Calculated properties

Q: What does anisotropic Eliashberg theory in r2SCAN give for CuGePSe (space group R3m)?
A: The superconducting temperature by anisotropic Eliashberg theory in r2SCAN, with any correction for spin-orbit coupling is 0.0 K.

Task: estimate the r²SCAN result for ZnRhSc₄ (space group F4̄3m, no. 216).
Answer: formation energy -0.50 eV per atom

Task: estimate the G0W0 from r2SCAN, with spin-orbit coupling where it matters, at 300 K result for Ga₃Pb₃SbSi₂O₁₄ (space group P321, no. 150).
Answer: density-of-states mass of the holes by G0W0 1.88 mₑ

Task: estimate the r2SCAN+U result for Mg4VO5 (space group C2/m).
Answer: formation energy -2.86 eV per atom

Q: What does G0W0 from r2SCAN give for HfTe₂ (space group P3̄m1, no. 164)?
A: The lifetime of electrons at 2 eV by G0W0 is 4.2 fs, the inelastic mean free path of electrons at 2 eV by G0W0 is 1.9 nm, the inelastic mean free path of electrons at 5 eV by G0W0 is 1.8 nm, the lifetime of holes at 2 eV by G0W0 is 7.5 fs and the inelastic mean free path of holes at 2 eV by G0W0 is 3.6 nm.

Task: estimate the HSE06 result for RhNaO₂ (space group P6₃/mmc, no. 194).
Answer: calculated band gap 3.07 eV
In experiments on RhNaO2 (R-3m), the band gap is 1.8 eV (298 K, UV-vis diffuse reflectance).

Q: What does HSE06 give for In₂Sr₄O₇ (space group P2₁/c, no. 14)?
A: The calculated band gap is 3.28 eV.

Q: What does anisotropic Eliashberg theory in r2SCAN give for BiSnPt₂ (space group P6̄m2, no. 187)?
A: The superconducting temperature by anisotropic Eliashberg theory in r2SCAN is 0.4 K.

Task: estimate the r²SCAN result for the (301) surface of Sr3Ta4O12 (space group Im-3).
Answer: surface energy 1.27 J/m²

Task: estimate the HSE06 result for RhAs₂ (space group P2₁/c, no. 14).
Answer: calculated band gap 0.74 eV
As measured, RhAs2 (P21/c) has an optical gap of 1.15 eV (powder, 298 K, diffuse reflectance).

Q: What does r2SCAN+U give for CoLi₂GeO₄ (space group Pc, no. 7)?
A: The shear modulus is 42 GPa and the Young's modulus is 109 GPa.

Task: estimate the r²SCAN result for Pr₂SiO₄CN₂ (space group P1̄, no. 2) (remark: 4f moments left out).
Answer: net magnetic moment 0.00 μB per atom

Task: estimate the PBEsol result for cubic Mg₂Si (temperature: 300).
Answer: lattice thermal conductivity in its best direction at 300 K by the Boltzmann equation in PBEsol 10.60 W/(m K), mean lattice thermal conductivity with one isotope of each element at 300 K by the Boltzmann equation in PBEsol 11.26 W/(m K), share of the heat-carrying phonons' scattering that is by four-phonon collisions at 300 K by the Boltzmann equation in PBEsol 8.2 %, free path beyond which half of the heat is carried at 300 K by the Boltzmann equation in PBEsol 24.1 nm, lattice thermal conductivity along a at 300 K by the Boltzmann equation in PBEsol 10.60 W/(m K) and lattice thermal conductivity along b at 300 K by the Boltzmann equation in PBEsol 10.60 W/(m K)
Measurements on it find a thermal conductivity of 7.9 W/(m K) (antifluorite, lattice part).

Task: estimate the Meep, on r2SCAN with the gap of HSE06 result for Gd₂BaSe₄ (space group Pnma, no. 62).
Answer: wire-grid extinction ratio at 365 nm 8.4 dB and wire-grid transmittance at 365 nm 83 %

Q: What does AMSET (on r2SCAN's bands) give for CuBa₂O₂Cl (space group R3̄m, no. 166)?
A: The mobility of electrons in the photodiode is 3.8 cm²/(V s) and the mobility of holes in the photodiode is 0.3 cm²/(V s).

Q: What does Boltzmann equation in r2SCAN give for α-MgSO₄?
A: The share of the lattice thermal conductivity that is tunnelling between modes at 300 K by the Boltzmann equation in r2SCAN is 3.15 %, the ratio of the best direction's lattice thermal conductivity to the worst's at 300 K by the Boltzmann equation in r2SCAN is 1.78, the lattice thermal conductivity in r2SCAN at 300 K in the worst direction is 7.10 W/(m K), the mean width of the phonons, as a share of their frequency, at 300 K by the Boltzmann equation in r2SCAN is 1.52 % and the mean lattice thermal conductivity at 300 K by the Boltzmann equation in r2SCAN is 9.23 W/(m K).

Task: estimate the Boltzmann equation in r2SCAN+rVV10 result for In₂CuAgTe₂Se₂ (space group C2, no. 5).
Answer: share of the lattice thermal conductivity that is tunnelling between modes at 300 K by the Boltzmann equation in r2SCAN 4.54 %, ratio of the lattice thermal conductivity in r2SCAN with dispersion forces at 300 K in the best direction to that in the worst 1.28, lattice thermal conductivity in r2SCAN with dispersion forces at 300 K in the worst direction 1.82 W/(m K), mean width of the phonons, as a share of their frequency, in r2SCAN with dispersion forces at 300 K 3.5 % and mean lattice thermal conductivity at 300 K by the Boltzmann equation in r2SCAN 2.08 W/(m K)

Task: estimate the r²SCAN result for CaPt2B (space group P6222).
Answer: volume 16.2 Å³ per atom

Task: estimate the HSE06 result for NiAsO3 (space group P-31m).
Answer: calculated least direct gap 3.86 eV

Task: estimate the Boltzmann equation in r2SCAN result for ZnCu₂SiSe₃S (space group Cm, no. 8).
Answer: ratio of the best direction's lattice thermal conductivity to the worst's at 300 K by the Boltzmann equation in r2SCAN 1.04, lattice thermal conductivity in its worst direction at 300 K by the Boltzmann equation in r2SCAN 5.25 W/(m K), mean width of the phonons, as a share of their frequency, in r2SCAN at 300 K 2.4 % and mean lattice thermal conductivity at 300 K by the Boltzmann equation in r2SCAN 5.32 W/(m K)

Task: estimate the phonons alone in r2SCAN, at 300 K result for Ru₃ZrC (space group Pm3̄m, no. 221).
Answer: mean free path of electrons at 300 K in r2SCAN 19.7 nm

Task: estimate the r²SCAN result for the (010) surface plane of Er₂Na₂B₂SeO₁₀ (space group P2₁/c, no. 14) (remark: 4f levels left out).
Answer: ionization potential 5.56 eV

Task: estimate the r2SCAN+rVV10 result for CaBr2·2H2O (space group Pbcn).
Answer: volume 15.9 Å³ per atom

Q: What does r²SCAN give for monoclinic NbAlO₄?
A: The density is 4.33 g/cm³, the energy above competing phases is -27 meV/atom and the cohesive energy is 6.66 eV/atom.

Q: What does Boltzmann equation in r2SCAN give for Sc3GeN2 (space group P63/mmc)?
A: The share of the lattice thermal conductivity that is tunnelling between modes at 300 K by the Boltzmann equation in r2SCAN is 3.00 % and the mean width of the phonons, as a share of their frequency, in r2SCAN at 300 K is 2.7 %.

Task: estimate the r²SCAN result for Zn₄AuPt₂ (space group R3̄m, no. 166).
Answer: density 12.83 g/cm³, energy above competing phases 44 meV/atom, cohesive energy 3.38 eV/atom and states at Fermi level 0.32 per eV per atom

Q: What does r²SCAN give for the (112) surface of Cu2CdGeTe4 (space group I-42m) (remark: may be polar)?
A: The surface energy is 0.39 J/m².

Q: What does r²SCAN give for ZrNi3Ge2 (space group C2/m)?
A: The calculated band gap is 0.00 eV.

Task: estimate the r2SCAN+rVV10 result for Sr4GaSi3 (space group Pmm2).
Answer: net magnetic moment 0.00 μB per atom

Q: What does r2SCAN+rVV10 give for HfTlSe₂ (space group R3̄m, no. 166)?
A: The formation energy is -1.12 eV per atom.

Task: estimate the r²SCAN result for PrPtAl (space group P-62m).
Answer: formation energy -1.08 eV per atom

Q: What does r²SCAN give for Ag2InF6 (space group P42/mnm)?
A: The calculated band gap is 0.00 eV.